Within DFT-PBEsol, CsCl-type ScAg is found to have an EPC constant λ of 0.377 and an average distance an electron travels between collisions at 300 K of 4.976 nm.

L12 YPt$_3$ (#221) was studied in DFT-r2SCAN, where its EPC constant λ equals 0.278 and its average distance an electron travels between collisions at 300 K equals 11.36 nm.

Within DFT-PBEsol, Mo (molybdenum) (remark: doubtful) is found to have an EPC constant λ of 0.430. In experiments on Mo (Im-3m), the electron–phonon coupling constant is 0.41 (bcc, by McMillan's formula, from McMillan equation with mu* = 0.13).

Within DFT-r2SCAN, LaB$_6$ (lanthanum hexaboride) (#221) (10 GPa) is found to have an EPC constant λ of 0.201 and an average distance an electron travels between collisions at 300 K of 30.00 nm. In experiments on LaB6 (Pm-3m) at ambient pressure, the electron–phonon coupling constant is 0.33 (by McMillan's formula, from superconducting transition temperature).

Al (aluminium) (6 GPa) was studied in DFT-PBEsol, where its EPC constant λ equals 0.336 and its average distance an electron travels between collisions at 300 K equals 28.89 nm. In the lab, Al (Fm-3m) at ambient pressure shows an electron–phonon coupling constant of 0.38 (by McMillan's formula, inverted McMillan formula from Tc and the Debye temperature).

kotulskite (palladium monotelluride) (#194) (1 GPa) was studied in DFT-PBEsol (remark: doubtful), where its EPC constant λ equals 0.635. In experiments on PdTe (P63/mmc) at ambient pressure, the electron–phonon coupling constant is 0.7 (polycrystal, by McMillan's formula, McMillan formula from Tc and a Debye temperature of 200 K).

V (Im-3m) was studied in DFT-r2SCAN (remark: doubtful), where its EPC constant λ equals 2.119 and its average distance an electron travels between collisions at 300 K equals 1.260 nm. As measured, it has an electron–phonon coupling constant of 0.6 (empirical, from tunnelling or Tc measurements).

Within DFT-r2SCAN, fcc calcium metal is found to have an EPC constant λ of 0.125 and an average distance an electron travels between collisions at 300 K of 24.57 nm.

Within DFT-PBEsol, fluorite-type cobalt disilicide (2 GPa) is found to have an EPC constant λ of 0.371 and an average distance an electron travels between collisions at 300 K of 11.13 nm.

Within DFT-r2SCAN, cubic Laves phase LaNi$_2$ is found to have an EPC constant λ of 0.375 and an average distance an electron travels between collisions at 300 K of 4.838 nm.

Within DFT-PBEsol, InTe (indium(II) telluride) (#225) (4 GPa) is found to have an EPC constant λ of 0.497 and an average distance an electron travels between collisions at 300 K of 9.286 nm. Experimentally, InTe (Fm-3m) at ambient pressure has an electron–phonon coupling constant of 0.78 (polycrystal, by McMillan's formula, McMillan equation from Tc and calorimetric Debye temperature).

Pt (platinum) (-1.6% [110] uniaxial strain) was studied in DFT-PBEsol, where its EPC constant λ equals 0.545 and its average distance an electron travels between collisions at 300 K equals 6.003 nm. In the lab, unstrained Pt (Fm-3m) shows an electron–phonon coupling constant of 0.6 (empirical, from tunnelling, Tc and specific heat).

Ir (iridium) was studied in DFT-r2SCAN (remark: doubtful), where its EPC constant λ equals 0.430. In experiments on Ir (Fm-3m), the electron–phonon coupling constant is 0.33 (by McMillan's formula, from Tc and Debye temperature with mu* = 0.13).

C15 HfMo$_2$ was studied in DFT-PBEsol, where its EPC constant λ equals 0.282 and its average distance an electron travels between collisions at 300 K equals 10.25 nm.

Within DFT-r2SCAN, fluorite-type PtAl2 (Fm-3m) (on the lattice of PtGa2) is found to have an EPC constant λ of 0.437 and an average distance an electron travels between collisions at 300 K of 12.98 nm.

rock-salt LaSe (Fm-3m) was studied in DFT-r2SCAN, where its EPC constant λ equals 0.459 and its average distance an electron travels between collisions at 300 K equals 5.437 nm. Measurements on LaSe (Fm-3m) find an electron–phonon coupling constant of 0.42 (by McMillan's formula, quoted in Table S2 with specific-heat data).

Within DFT-r2SCAN, B2 MgAg (#221) is found to have an EPC constant λ of 0.236 and an average distance an electron travels between collisions at 300 K of 25.85 nm.

Within DFT-PBEsol, Cu3Au-type TiPt$_3$ (remark: doubtful) is found to have an EPC constant λ of 0.097.

Within DFT-PBEsol, A15 Nb3Os (Pm-3n) is found to have an EPC constant λ of 0.548 and an average distance an electron travels between collisions at 300 K of 4.640 nm.

B1 titanium(IV) carbide was studied in DFT-r2SCAN, where its EPC constant λ equals 0.208 and its average distance an electron travels between collisions at 300 K equals 23.17 nm.

Ni$_3$Si (trinickel silicide) (#221) (6 GPa) was studied in DFT-PBEsol (remark: doubtful), where its EPC constant λ equals 0.104 and its average distance an electron travels between collisions at 300 K equals 11.27 nm.

Within DFT-PBEsol, Cu (copper) (4 GPa) is found to have an EPC constant λ of 0.112 and an average distance an electron travels between collisions at 300 K of 42.48 nm. Experimentally, Cu (Fm-3m) at ambient pressure has an electron–phonon coupling constant of 0.13 (average over Fermi surface).

Within DFT-PBEsol, gamma-titanium monoaluminide (#123) (+1% [110] uniaxial strain) is found to have an EPC constant λ of 0.435 and an average distance an electron travels between collisions at 300 K of 5.068 nm.

AuCu3-type ScGa$_3$ ((111) biaxial strain, ε = -1.5%) was studied in DFT-PBEsol (remark: doubtful), where its EPC constant λ equals 0.498. Measurements on unstrained ScGa3 (Pm-3m) find an electron–phonon coupling constant of 0.45 (by McMillan's formula, inverted McMillan formula from Tc and the Debye temperature).